First-principles data

When Rh2SrP2 (I4/mmm, tetragonal) is calculated with r²SCAN+rVV10, the volume is 18.3 Å³ per atom. We ran PBEsol on AuCd-type PtMo (ε_biax = +1.5% in the (010) plane) and found that its volume is 15.2 Å³ per atom. We ran r²SCAN+D4 on gallium(III) antimonide and found that its volume is 28.5 Å³ per atom. Experiment gives SrCl2 (Fm-3m) a volume of 28.30 Å³/atom (diffraction). When fluorite-type strontium dichloride (Fm-3m, cubic) is calculated with PBEsol, the volume is 27.6 Å³ per atom. We ran PET-OMAD-S (machine-learned potential) on TaHf2C3 (P-3m1, trigonal) and found that its volume is 11.7 Å³ per atom. When unstrained YS (Fm-3m) is measured, the volume is 20.65 Å³/atom (diffraction). We ran PBEsol on rock-salt yttrium monosulphide (Fm-3m, cubic) (ε_biax = +0.8% in the (001) plane) and found that its volume is 20.6 Å³ per atom. When scandium(III) bromide (Pm-3m, cubic) is calculated with PBEsol, the volume is 35.7 Å³ per atom. When CdBaF4 (P4/mmm, tetragonal) is calculated with PBEsol, the volume is 16.0 Å³ per atom. When unstrained Zn2CaP2 (P-3m1) is measured, the volume is 19.31 Å³/atom (diffraction). We ran PET-OMat-S (machine-learned potential) on Zn2CaP2 (P-3m1, trigonal) (-1% strain applied along the [0001] axis) and found that its volume is 19.3 Å³ per atom. When Na2Se (Fm-3m) at ambient pressure is measured, the volume is 26.31 Å³/atom (diffraction). We ran PET-OMat-S (machine-learned potential) on antifluorite disodium selenide (at a pressure of 1 GPa) and found that its volume is 25.7 Å³ per atom. When CuScS2 (P3m1) is measured, the volume is 18.40 Å³/atom (diffraction). When CuScS2 (P3m1, trigonal) is calculated with r²SCAN, the volume is 18.2 Å³ per atom. We ran AM05 on HfSiC2 (P-4m2) and found that its volume is 13.0 Å³ per atom.